With DFT-LDA, we obtain for fcc Sn (remark: doubtful: the k-mesh, or the interpolation on it, may be too coarse) a mean atomic volume of 26.1 Å^3/atom. Measurements on Sn (I41/amd) find a volume of 27.06 Å³/atom (298 K, diffraction). Calculations on TaRh2B4 [Immm] with BLYP yield a mean atomic volume of 10.0 Å^3/atom. With DFT (PBEsol), we obtain for CaCuPH [P63mc] a mean atomic volume of 15.2 Å^3/atom. With DFT (PBEsol), we obtain for Fe6Cu3PdNi2 [P4/mmm, No. 123] (-1.5% biaxial strain in the (001) plane) a mean atomic volume of 11.3 Å^3/atom.